Formula	Symmetry	Case	Method	Remark	Result	experiment
rhombohedral Li$_{2}$TaNbSe$_{6}$	R3	-	SevenNet-l3i5 (machine-learned potential)	-	lowest ω$_{opt}$(Γ) (< 0 if imaginary) 46.00 cm-1	-
hexagonal CuCd$_{4}$P$_{3}$	P$\bar{6}$m2	under 1 GPa	revTPSS	-	density of states N(E) averaged over approximately E$_{F}$ ± 0.2 eV 0.282 states/eV per atom	-
cubic Gd$_{3}$AlGe	Pm$\bar{3}$m	-	PET-OMat-S (machine-learned potential)	-	longitudinal wave velocity of the polycrystalline aggregate 4.636 km s⁻¹; transverse elastic wave velocity in the polycrystal 3.022 km s⁻¹; Debye temperature (elastic) 311.4 K	-
cubic TiTaRu$_{4}$	F$\bar{4}$3m	-	PBEsol	doubtful: it includes the strain energy of another functional's geometry	E$_{form}$ -0.08 eV per atom	-
tetragonal BaO$_{2}$	I4/mmm	sheared by +5.4% between the [001] and [100] axes	LAK	-	theoretical E$_{gap}$ 2.81 eV	-
cubic Pb$_{2}$SrIrO$_{6}$	Fm$\bar{3}$m	under 12 GPa	LDA	-	cell volume per atom 13.5 Å^3/atom	-
trigonal In$_{4}$Ga$_{4}$SSe$_{7}$	P3m1	(0001)-plane biaxial strain: +1.5%, cell clamped out of plane	r2SCAN+D3(BJ)	-	m$_{e}$* 0.16 m_e	-
alpha-Ti	P63/mmc	-0.8% biaxial strain in the (10-10) plane	PBEsol	-	density of states N(E) averaged over approximately E$_{F}$ ± 0.2 eV 1.019 states/eV per atom; mean Fermi velocity ⟨v$_{F}$⟩ 2.668 10⁵ m/s	-
Zr2SiN4	Imma	-	PET-OMat-S (machine-learned potential)	-	Voigt–Reuss–Hill shear modulus 78.14 GPa; Hill-averaged Young's modulus 205.9 GPa; Voigt-Reuss-Hill Poisson ratio ν$_{VRH}$ 0.318; longitudinal wave velocity of the polycrystalline aggregate 7.448 km s⁻¹; transverse elastic wave velocity in the polycrystal 3.850 km s⁻¹; Debye temperature (elastic) 560.6 K	-
trigonal EuMg$_{2}$Bi$_{2}$	P$\bar{3}$m1	biaxially strained by +2.4% in the (0001) plane	MACE-MPA-0 (machine-learned potential)	-	cell volume per atom 32.4 Å^3/atom	unstrained EuMg2Bi2 (P-3m1): volume = 30.90 Å³/atom (173 K, diffraction)
rutile GeO2	P42/mnm	at 15 GPa	GW (G₀W₀@PBE)	-	theoretical E$_{gap}$ 4.21 eV	GeO2 (rutile, P42/mnm) at ambient pressure: band gap = 4.68 eV
TiSSe	-	two-dimensional (2D) nanosheet, -2.4% in-plane uniaxial strain perpendicular to the shortest lattice vector	GFN1-xTB (tight binding)	-	density of states N(E) averaged over approximately E$_{F}$ ± 0.2 eV 0.301 states/eV per atom; strain-induced change in total energy 2.579 meV/atom; uniaxial membrane stress (negative in compression) -0.938 N/m	-
cubic Mg$_{7}$Ta	Fm$\bar{3}$m	+3% axial strain in the [001] direction	PBE	-	theoretical E$_{gap}$ 0.00 eV	-
tetragonal Ti$_{2}$TaNi$_{2}$Al$_{11}$	P4mm	biaxially strained by +3% in the (100) plane	PET-OMat-S (machine-learned potential)	-	strain-induced change in total energy 16.14 meV/atom; mean biaxial stress (tension positive) 5.482 GPa	-
hexagonal Au$_{2}$AgSn	P$\bar{6}$m2	biaxially strained by +1% in the (0001) plane	LAK	-	density of states N(E) averaged over approximately E$_{F}$ ± 0.2 eV 0.476 states/eV per atom	-
hexagonal NbPBr	P$\bar{6}$m2	biaxially strained by +1.5% in the (0001) plane	PBE+D3(BJ)	-	cell volume per atom 19.7 Å^3/atom	-
tetragonal MgSnO$_{2}$	P4/nmm	-	revPBE+D3	-	theoretical E$_{gap}$ 1.61 eV	-
β-SnF2	P212121	-	PBEsol	-	cell volume per atom 17.5 Å^3/atom	volume = 18.11 Å³/atom (diffraction)
hexagonal MnRh$_{6}$Co	P$\bar{6}$m2	-3.6% axial strain in the [1$\bar{1}$00] direction	PBE	-	cell parameter a 5.276 Å; unit-cell parameter c 4.338 Å; mass density 11.34 g cm⁻³; mean distance to the closest neighbouring atom 2.621 Å; shortest Mn nearest-neighbour distance 2.637 Å; longest center-to-vertex distance in the Mn coordination polyhedron 2.738 Å	-
tetragonal SrRuO$_{3}$	I4/mcm	biaxially strained by -0.5% in the (001) plane	MACE-MPA-0 (machine-learned potential)	-	cell volume per atom 12.5 Å^3/atom	unstrained SrRuO3 (Pnma): volume = 12.08 Å³/atom (diffraction)
trigonal CdSiMoO$_{6}$	P312	+2.4% axial strain in the [1$\bar{1}$00] direction	PBEsol	-	cell volume per atom 11.3 Å^3/atom	-
monoclinic Ga$_{6}$Al$_{2}$NP$_{7}$	Pm	biaxially strained by -1.6% in the (100) plane	PBE	-	theoretical lowest direct band-gap energy E$_{dir}$ 0.719 eV	-
triclinic Mg$_{4}$SnGeSi$_{2}$O$_{12}$	P1	biaxially strained by +2% in the (100) plane	PBEsol	-	theoretical E$_{gap}$ 2.70 eV	-
tetragonal GeSiC$_{2}$	P$\bar{4}$m2	biaxially strained by -0.75% in the (001) plane	HSE06@PBE	-	theoretical E$_{gap}$ 2.30 eV	-
Pd2In3	P-3m1	on the lattice of Ni2In3	PBE	-	mean distance to the closest neighbouring atom 2.655 Å; mean distance d$_{avg}$ of the 11 nearest atoms from the Pd site 2.806 Å	-
tetragonal AlNbO$_{4}$	P$\bar{4}$m2	under 5 GPa	GW (G₀W₀@PBEsol)	-	theoretical lowest direct band-gap energy E$_{dir}$ 3.651 eV	-
monoclinic WMo$_{3}$S$_{8}$	Cm	+0.5% axial strain in the [001] direction	PBE+D3(BJ)	-	cell volume per atom 17.3 Å^3/atom	-
TaNbO5	P21/m	+3.38% shear strain between [010] and [100]	HSE06@PBE	-	theoretical E$_{gap}$ 4.12 eV	-
SnO	-	two-dimensional (2D) nanosheet, +1% in-plane uniaxial strain perpendicular to the shortest lattice vector	WC	-	m$_{e}$* 0.43 m_e	-
cyclododecasulfur (S)	-	-	r2SCAN+D3(BJ)	-	cell volume per atom 25.6 Å^3/atom	volume = 26.05 Å³/atom (diffraction)
monoclinic Pt$_{3}$Hg$_{3}$In$_{2}$	Pm	-	PET-OMat-S (machine-learned potential)	-	cell volume per atom 21.4 Å^3/atom	-
hexagonal Co$_{2}$AgAl	P$\bar{6}$m2	-	PBE	-	density of states N(E) averaged over approximately E$_{F}$ ± 0.2 eV 1.122 states/eV per atom; mean Fermi velocity ⟨v$_{F}$⟩ 2.216 10⁵ m/s; spin polarization near the Fermi level -52.06 %; maximum local spin moment 1.096 μB; free-carrier plasma energy averaged over all directions 4.762 eV; ħω_p,ab 4.742 eV	-